When AgAuLa (P-6m2) is calculated with r2SCAN, the density of states N(E) averaged over approximately EF ± 0.2 eV is 0.765 states/eV per atom and the ⟨vF⟩ is 4.632 10⁵ m/s.
We ran PBE on IPdPtSb (P3m1) (remark: doubtful: it relaxed to a cell whose proportions differ from the given one's by over 8%) and found that its E_form is -0.18 eV atom⁻¹.
We ran PBEsol on spinel germanium nitride and found that its bulk elastic modulus is 235 GPa. Experimentally, it has a bulk modulus of 254 GPa (room-temperature compression curve).
We ran PET-OMat-S (machine-learned potential) on Al3C5Zr3 (P6_3/mmc) (under 4.5 GPa) and found that its average volume per atom is 12.0 Å³ per atom.